We ran DFT (r2SCAN) on Ta4C3SCl (P3m1) and found that its density is 10.91 g/cm3, its E_coh is 7.44 eV atom⁻¹ and its Fermi-level density of states is 0.233 per eV per atom. We ran phonons alone in r²SCAN, at 300 K on Ni5Ag7Zn2Al2Ge2 (P4/mmm) (spin-orbit: if heavy) and found that its phonon contribution to the electrical resistivity at 300 K at the r2SCAN level, with any spin-orbit coupling (SOC) correction included is 11.70 μΩ cm and its electron mean free path λ at 300 K (r2SCAN, with any SOC correction) is 15.1 nm. We ran r²SCAN+rVV10 on potassium molybdate(VI) (C2/m) and found that its volume per atom is 17.6 Å3/atom. When K2MoO4 (C2/m) is measured, the volume is 18.21 Å³/atom (diffraction). When the (102) surface of Sc2S3 (Fddd) is calculated with DFT (r2SCAN), the surface energy σ is 0.68 J/m2. When TlSbSeS (P-1) is calculated with r²SCAN+rVV10, the magnetic moment per atom is 0.00 μB/atom. We ran rev-vdW-DF2 on arsenic(V) chloride (Pmmn) and found that its calculated E_g is 1.04 eV. When the (102) surface of Zn2AuAlTe4 (I-42m) is calculated with DFT (r2SCAN), the VBM depth below vacuum is 5.30 eV. We ran r²SCAN+rVV10 on the (211) surface of Cd2SbI (I-42d) and found that its surface energy σ is 0.37 J/m2. We ran Boltzmann equation in r²SCAN on Ba2LaAgHf4O12 (Pm) (temperature: 300) and found that its average κ_L (r2SCAN, 300 K) is 1.83 W/(m K), its lattice contribution to the thermal conductivity along the least conducting axis at 300 K, calculated by solving the BTE with the r²SCAN functional is 1.63 W/(m K), its anisotropy factor κ_lat(max)/κ_lat(min) at T = 300 K from the BTE with the r2SCAN meta-GGA is 1.23, its average frequency-normalised phonon broadening at 300 K at the r2SCAN level is 4.8 % and its r2SCAN BTE coherent share of κ_lat at 300 K is 33.37 %. We ran r²SCAN+rVV10 on Ba6Bi3O2 (I4/mmm) and found that its density is 6.16 g/cm3, its ΔE vs. competing phases is 63 meV per atom, its E_coh is 4.18 eV atom⁻¹ and its Fermi-level density of states is 0.54 per eV per atom. We ran HSE06 with spin-orbit coupling where it matters, at 300 K on chalcopyrite BeSiAs2 (I-42d) and found that its electron density-of-states effective mass (HSE06) is 0.95 m₀. When Sn3S4 (C2/m) is calculated with a photodiode's simulation (drift-diffusion, with HSE06's gap and carriers and r²SCAN+rVV10's spectrum), the PD bandwidth is 7.34 GHz, the bandwidth-efficiency product (BEP) is 7.27 GHz, the photocurrent density at saturation is 1448.5 A/cm² and the quantum efficiency under 980 nm illumination is 99 %. When Mg15Ni14O32 (R32) (temperature: 900) is calculated with r²SCAN+U (remark: without scattering by spins), the lattice thermal conductivity along the most conductive direction at 900 K (BTE, r2SCAN+U) is 3.69 W/(m K), the average lattice thermal conductivity of the isotopically pure crystal at 900 K (BTE, r2SCAN+U) is 3.60 W/(m K), the BTE-calculated LTC along the a axis at 900 K using r2SCAN+U is 3.55 W/(m K), the b-axis κ_L at 900 K from the phonon BTE with r2SCAN+U is 3.55 W/(m K) and the c-axis lattice thermal conductivity at 900 K from the Boltzmann transport equation with r2SCAN+U is 3.69 W/(m K). We ran r²SCAN, of the electrons alone, at long wavelengths on Hf3ZrO8 (P-42m) and found that its optical anisotropy Δn is 0.114 and its optical index n is 2.194. We ran DFT (r2SCAN) on delafossite copper(I) aluminate (R-3m) and found that its heat of formation is -2.29 eV atom⁻¹. When CuTa3O8 (P-1) is calculated with DFT (r2SCAN), the heat of formation is -2.75 eV atom⁻¹.